Computed values

[PET-OMat-S (machine-learned potential)] rhombohedral Bi₃Se₄ (No. 166), atomically thin sheet, thickness 1 layer (remark: doubtful: it includes the strain energy of another functional's geometry): enthalpy of formation = -0.30 eV per atom
[PBEsol] ZrGeO4 (I41/a), neutral Ge vacancy, 24-atom cell, from the pure elements (remark: doubtful): formation energy = 11.27 eV
[EAM (force field)] FePtNi (Imm2) (remark: without LO-TO splitting): highest optical phonon frequency at Γ = 259 cm⁻¹
[PET-OMAD-S (machine-learned potential)] NbRuAl2 (I-4m2) (remark: without LO-TO splitting): highest optical phonon frequency at Γ = 369 cm⁻¹
[PBE+D3(BJ)] monoclinic W₃NbTe₈ (No. 6), In_Nb, 1 out of 4: DOS near E_F (about ±0.4 eV) = 0.368 states/eV per atom
[MACE-MPA-0 (machine-learned potential)] TaNb (Cmmm), (010) surface, 9.3 Å film: surface energy = 2.18 J/m2
[PBEsol+D3] Al2SeS (P-3m1), sheet, 2 layers: theoretical VBM–CBM gap = 1.55 eV
[PBE] HfZrGe2O8 (I-4), Al substituting for Ge (site 2 of 2), 1 in 4: total spin magnetic moment of the cell = 1 μ_B, largest single-site spin moment (m_max) = 0.106 μ_B
[PBE+D3(BJ)] zinc-blende InSb (F-43m), (110) surface, 18.8 Å film (remark: doubtful: it includes the strain energy of another functional's geometry): surface energy = 0.53 J/m2
[PET-OMAD-S (machine-learned potential)] monoclinic Ru₂GeSi (No. 4): isotropic shear modulus μ (Hill approximation) = 84.30 GPa, E_Hill = 219.4 GPa, Poisson's ratio from the Hill-averaged bulk and shear moduli = 0.302, aggregate compressional wave velocity V_P = 5.637 km s⁻¹, polycrystalline transverse sound velocity = 3.004 km s⁻¹, Debye temperature Θ_D from the average sound velocity = 420.1 K
[rev-vdW-DF2] hexagonal palladium silicide, Al_Si (site 2 of 2), 16.7% Al substitution: DOS near E_F (about ±0.4 eV) = 0.296 states/eV per atom
[LDA] rhombohedral nickel(II) telluride (No. 166), atomically thin sheet, thickness 1 layer: DOS near E_F (about ±0.2 eV) = 0.801 states/eV per atom
[r2SCAN] hexagonal ZrSiC₂ (No. 186), Ta_Zr, 1 out of 8 (remark: doubtful): total spin magnetic moment of the cell = 0.149 μ_B, largest single-site spin moment (m_max) = 0.012 μ_B
[SevenNet-0 (machine-learned potential)] InGaPAs (I212121): polycrystalline transverse sound velocity = 2.275 km s⁻¹, Debye temperature Θ_D from the average sound velocity = 259.9 K
[PBEsol] Cd3AuP6 (P-1): Cd–neighbour distance averaged over the 2 closest atoms = 2.613 Å
[optB88-vdW] Cu3TeS3Cl (Cm), neutral Cu vacancy (site 1 of 2), under +0.5% of biaxial strain in the (11-20) plane, 32-atom cell, from the pure elements (remark: doubtful: it includes the strain energy of another functional's geometry): formation energy = 0.52 eV
[PBEsol] chalcopyrite AgGaS2 (I-42d): theoretical VBM–CBM gap = 0.74 eV [expt.: band gap = 2.7 eV (77 K, photoluminescence excitation)]
[LDA] trigonal Ge₂Si (No. 156), (112̄0) face, 7.9 Å film with H-terminated surfaces: VBM depth below vacuum = 4.67 eV
[PBEsol] orthorhombic tantalum digermanide (No. 70), (001) face, 4.4 Å thick film: average nearest-neighbor distance ⟨d_NN⟩ = 2.619 Å, extent of the slab's atomic coordinates along the surface normal = 2.510 Å, separation of the closest pair of atoms = 2.619 Å
[RPBE] Li4NH (I41/a), (110) surface, 6.8 Å film: VBM depth below vacuum = 3.05 eV
[PW91] Cr₂Br₅Cl, atomically thin sheet (remark: doubtful: the cell and its end members may not have kept one structure): ΔE_mix vs. isostructural 2D CrCl₃ and 2D CrBr₃ = 1.834 meV/atom
[r2SCAN+D3(BJ)] monoclinic BiSbTe₃ (No. 12), atomically thin sheet, thickness 1 layer: VBM depth below vacuum = 5.30 eV
[PBEsol] β-tin silicon, (001) face, 22.4 Å thick film: theoretical VBM–CBM gap = 0.00 eV [expt.: bulk Si (crystalline, Fd-3m): band gap = 1.1 eV]
[PBE] trigonal Mg₄GeSiO₈ (No. 156), Sb_Mg (site 2 of 2), 1 out of 8: a = 6.211 Å, length of lattice vector c = 4.938 Å, average distance from the impurity site to the 6 nearest atoms = 2.360 Å, volume change per atom = 6.512 %